{"formula": "ScRuCo2C", "sg": "P4/mmm", "case": "+2% biaxial strain in the (001) plane, other dimensions held", "xc": "DFT-HSE06", "remark": "doubtful; without LO-TO splitting", "ω_max(Γ) [1/cm]": 573}
{"formula": "NiAl3", "sg": "Pmmm", "xc": "BEEF-vdW", "remark": "without LO-TO splitting", "ω_max(Γ) [1/cm]": 373}
{"formula": "Y2Al2Se", "sg": "R-3m", "xc": "DFT-PBEsol", "remark": "without LO-TO splitting", "ω_max(Γ) [1/cm]": 454}
{"formula": "Co3 Hf5", "sg": "P4/mmm", "xc": "DFT-PBEsol", "remark": "without LO-TO splitting", "ω_max(Γ) [1/cm]": 199}
{"formula": "As1 Mg2 P3 Sn2", "sg": "C2", "case": "under biaxial strain of +2.25% in the (001) plane", "xc": "DFT-r2SCAN", "remark": "without LO-TO splitting", "ω_max(Γ) [1/cm]": 345}
{"formula": "Rh2 Ru7", "sg": "P-31m", "xc": "DFT-PBEsol", "remark": "without LO-TO splitting", "ω_max(Γ) [1/cm]": 242}
{"formula": "Fe2CoPtNi2", "sg": "P4mm", "case": "-2.4% biaxial strain in the (110) plane", "xc": "PET-OMat-S (machine-learned potential)", "remark": "without LO-TO splitting", "ω_max(Γ) [1/cm]": 281}
{"formula": "Ag1 Cl6 Cs2 Ga1", "sg": "Fm-3m", "xc": "DFT-r2SCAN", "remark": "without LO-TO splitting", "ω_max(Γ) [1/cm]": 283}
{"formula": "Nb3 Zn2", "sg": "I4/mmm", "xc": "DFT-PBEsol", "remark": "without LO-TO splitting", "ω_max(Γ) [1/cm]": 237}
{"formula": "Sc6SiGeC2", "sg": "Fm-3m", "case": "-1.6% biaxial strain in the (001) plane", "xc": "SevenNet-0 (machine-learned potential)", "remark": "without LO-TO splitting", "ω_max(Γ) [1/cm]": 632}
{"formula": "C1 N1 V1 Zr1", "sg": "R3m", "xc": "DFT-HSE06", "remark": "without LO-TO splitting", "ω_max(Γ) [1/cm]": 682}
{"formula": "Ba2 Ga1 Zn3", "sg": "Pmm2", "xc": "DFT-HSE06", "remark": "without LO-TO splitting", "ω_max(Γ) [1/cm]": 165}
{"formula": "Ge3Si11", "sg": "R3m", "case": "+0.8% uniaxial strain along [1-100]", "xc": "DFT-HSE06", "remark": "without LO-TO splitting", "ω_max(Γ) [1/cm]": 510}
{"formula": "MgC2 (magnesium dicarbide)", "sg": "P42/mnm", "case": "under biaxial strain of +0.5% in the (001) plane", "xc": "DFT (LDA)", "remark": "without LO-TO splitting", "ω_max(Γ) [1/cm]": 1971}
{"formula": "ZrNiCuSi2", "sg": "I-4m2", "xc": "DFT-PBEsol", "remark": "without LO-TO splitting", "ω_max(Γ) [1/cm]": 513}
{"formula": "Ba1 Si1 Te3", "sg": "C2/m", "xc": "DFT-PBEsol", "remark": "without LO-TO splitting", "ω_max(Γ) [1/cm]": 381}
{"formula": "Be1 H1 Mg1 P1", "sg": "P3m1", "xc": "DFT-HSE06", "remark": "without LO-TO splitting", "ω_max(Γ) [1/cm]": 1534}
{"formula": "Au1 Ta4", "sg": "Fmmm", "case": "under biaxial strain of -3% in the (010) plane", "xc": "EAM (force field)", "remark": "doubtful: it relaxed to a cell whose proportions differ from the given one's by over 8%; without LO-TO splitting", "ω_max(Γ) [1/cm]": 187}
{"formula": "Ge1 Si1", "sg": "Amm2", "case": "[100]–[001] shear strain: +4.5%", "xc": "GFN1-xTB (tight binding)", "remark": "without LO-TO splitting", "ω_max(Γ) [1/cm]": 436, "measured": "Si0.5Ge0.5 (diamond-type random alloy, Fd-3m): highest zone-centre phonon 490 cm⁻¹ (film, 300 K, Raman scattering)"}
{"formula": "C1 Sb1 Ti2", "sg": "R-3m", "xc": "DFT-PBEsol", "remark": "without LO-TO splitting", "ω_max(Γ) [1/cm]": 630}
{"formula": "Au3 Cs1 S2", "sg": "P-3m1", "xc": "DFT-r2SCAN", "remark": "without LO-TO splitting", "ω_max(Γ) [1/cm]": 331}
{"formula": "Fe1 In1 Mn2", "sg": "F-43m", "case": "using the Mn2FeAl cell parameters", "xc": "DFT-PBEsol", "remark": "doubtful; without LO-TO splitting", "ω_max(Γ) [1/cm]": 325}
{"formula": "Al2 Ga1 N3", "sg": "Immm", "case": "at a pressure of 4 GPa", "xc": "DFT-PBEsol", "remark": "without LO-TO splitting", "ω_max(Γ) [1/cm]": 659}
{"formula": "H2 S1 Sr2", "sg": "I4/mmm", "xc": "DFT-HSE06", "remark": "without LO-TO splitting", "ω_max(Γ) [1/cm]": 978}
{"formula": "EuCa2Zn2", "sg": "Cmmm", "xc": "HISS", "remark": "without LO-TO splitting", "ω_max(Γ) [1/cm]": 174}
{"formula": "NbPt2", "sg": "Immm", "case": "+4.5% shear strain between [100] and [001]", "xc": "BEEF-vdW", "remark": "without LO-TO splitting", "ω_max(Γ) [1/cm]": 188}
{"formula": "Se1 Si1 Th1", "sg": "I4/mmm", "case": "[110]–[001] shear strain: +3%", "xc": "DFT-PBEsol", "remark": "without LO-TO splitting", "ω_max(Γ) [1/cm]": 307}
{"formula": "C54 RuAl2", "case": "[010] axis strained uniaxially by -0.75%", "xc": "DFT-HSE06", "remark": "without LO-TO splitting", "ω_max(Γ) [1/cm]": 479}
{"formula": "CdI2-type silicon(IV) sulfide", "case": "[11-20] axis strained uniaxially by +1.5%", "xc": "optB88-vdW", "remark": "without LO-TO splitting", "ω_max(Γ) [1/cm]": 544, "measured": "unstrained SiS2 (bulk chain structure of edge-sharing tetrahedra, Ibam): highest zone-centre phonon 630 cm⁻¹ (Raman)"}
{"formula": "In3 Na3 S5 Se1", "sg": "P31m", "xc": "DFT-HSE06", "remark": "without LO-TO splitting", "ω_max(Γ) [1/cm]": 284}
{"formula": "V4RhAu3", "sg": "I4/mmm", "case": "on the lattice of Ta4RhAu3", "xc": "DFT-PBEsol", "remark": "without LO-TO splitting", "ω_max(Γ) [1/cm]": 186}
{"formula": "F2 Mn2 O1 Se2 Sr2", "sg": "I4/mmm", "xc": "DFT-r2SCAN", "remark": "without LO-TO splitting", "ω_max(Γ) [1/cm]": 432}